DFT results

Crystal & Symmetry & Case & Method & Result & experimental value \\
\hline
TaHfC2 & P4/mmm & on the lattice of TaNbC2 & PET-OMAD-S (machine-learned potential) & elastic constant C44 136.5 GPa; Poisson's ratio (Hill average) 0.261; longitudinal speed of sound in a polycrystal 6.350 km/s; transverse speed of sound in a polycrystal 3.611 km/s; elastic Debye temperature 537.7 K & - \\
NbMoCSi & P3m1 & - & MACE-MPA-0 (machine-learned potential) & elastic constant C44 80.27 GPa; Poisson's ratio (Hill average) 0.358 & - \\
tetragonal BaO2 & I4/mmm & - & PET-OMAD-S (machine-learned potential) & elastic constant C44 28.65 GPa; Poisson's ratio (Hill average) 0.281; longitudinal speed of sound in a polycrystal 4.712 km/s; transverse speed of sound in a polycrystal 2.599 km/s; elastic Debye temperature 340.8 K & - \\
BaAlGeH & P3m1 & - & GGA-PBEsol & elastic constant C44 43.65 GPa; Poisson's ratio (Hill average) 0.188; longitudinal speed of sound in a polycrystal 4.670 km/s; transverse speed of sound in a polycrystal 2.895 km/s; elastic Debye temperature 346.4 K & - \\
TiWMoNi & F-43m & - & GGA-PBEsol & elastic constant C44 100.8 GPa; Poisson's ratio (Hill average) 0.351; longitudinal speed of sound in a polycrystal 5.459 km/s; transverse speed of sound in a polycrystal 2.618 km/s; elastic Debye temperature 361.5 K & - \\
B2 CoAl & Pm-3m & - & GGA-PBEsol & elastic constant C44 155.0 GPa; Poisson's ratio (Hill average) 0.246; longitudinal speed of sound in a polycrystal 7.481 km/s; transverse speed of sound in a polycrystal 4.342 km/s; elastic Debye temperature 640.8 K & Debye temperature 630 K (calorimetric, adiabatic low-temperature calorimetry) \\
Mo3ZrN4 & P-6m2 & - & GGA-PBEsol & elastic constant C44 106.3 GPa; Poisson's ratio (Hill average) 0.320; longitudinal speed of sound in a polycrystal 7.651 km/s; transverse speed of sound in a polycrystal 3.938 km/s; elastic Debye temperature 603.9 K & - \\
Y2ScAlN4 & R-3m & - & PET-OMat-S (machine-learned potential) & elastic constant C44 105.5 GPa; Poisson's ratio (Hill average) 0.262; longitudinal speed of sound in a polycrystal 7.668 km/s; transverse speed of sound in a polycrystal 4.356 km/s; elastic Debye temperature 623.9 K & - \\
MgGeO3 ilmenite & - & at 8 GPa & PET-OMAD-S (machine-learned potential) & elastic constant C44 98.27 GPa; Poisson's ratio (Hill average) 0.283; longitudinal speed of sound in a polycrystal 8.278 km/s; transverse speed of sound in a polycrystal 4.553 km/s; elastic Debye temperature 716.2 K & MgGeO3 (ilmenite structure, R-3) at ambient pressure: longitudinal speed of sound 7.97 km/s (polycrystal), transverse speed of sound 4.21 km/s (polycrystal) \\
wurtzite SiGe & P63mc & +3.6% biaxial strain in the (0001) plane & GGA-PBEsol & elastic constant C44 42.34 GPa; energy relative to the unstrained cell 31.34 meV/atom; mean in-plane stress, positive in tension 6.120 GPa; Poisson's ratio (Hill average) 0.174; longitudinal speed of sound in a polycrystal 5.879 km/s; transverse speed of sound in a polycrystal 3.692 km/s & - \\
ScInN2 & P4/mmm & - & PET-OMat-S (machine-learned potential) & elastic constant C44 121.2 GPa; Poisson's ratio (Hill average) 0.240; longitudinal speed of sound in a polycrystal 7.173 km/s; transverse speed of sound in a polycrystal 4.193 km/s; elastic Debye temperature 599.3 K & - \\
In2GaN3 & I-4m2 & - & GGA-PBEsol & elastic constant C44 93.17 GPa; Poisson's ratio (Hill average) 0.310; Vickers hardness (empirical estimate) 9.799 GPa; longitudinal speed of sound in a polycrystal 5.914 km/s; transverse speed of sound in a polycrystal 3.104 km/s; elastic Debye temperature 428.6 K & - \\
otavite (CdCO3) & R-3c & - & PET-OMAD-S (machine-learned potential) & elastic constant C44 35.90 GPa; Poisson's ratio (Hill average) 0.341; longitudinal speed of sound in a polycrystal 5.431 km/s; transverse speed of sound in a polycrystal 2.667 km/s; elastic Debye temperature 395.8 K & - \\
Ga2BP3 & P3m1 & - & PET-OMAD-S (machine-learned potential) & elastic constant C44 53.05 GPa; Poisson's ratio (Hill average) 0.254; Vickers hardness (empirical estimate) 8.681 GPa; longitudinal speed of sound in a polycrystal 6.647 km/s; transverse speed of sound in a polycrystal 3.819 km/s; elastic Debye temperature 490.4 K & - \\
AlMo3 & P4/mmm & - & GGA-PBEsol & elastic constant C44 83.72 GPa; Drude plasma energy (mean over directions) 4.835 eV; Drude plasma energy (in the basal plane) 4.291 eV; Drude plasma energy (along c) 5.770 eV; resistivity times mean free path, ρλ (mean over directions) 9.052 10⁻¹⁶ Ω m²; resistivity times mean free path, ρλ (in the basal plane) 11.26 10⁻¹⁶ Ω m² & - \\
AlH3 & R-3c & at 6 GPa & PET-OMAD-S (machine-learned potential) & elastic constant C44 60.58 GPa; Poisson's ratio (Hill average) 0.189; longitudinal speed of sound in a polycrystal 8.514 km/s; transverse speed of sound in a polycrystal 5.271 km/s; elastic Debye temperature 901.5 K & - \\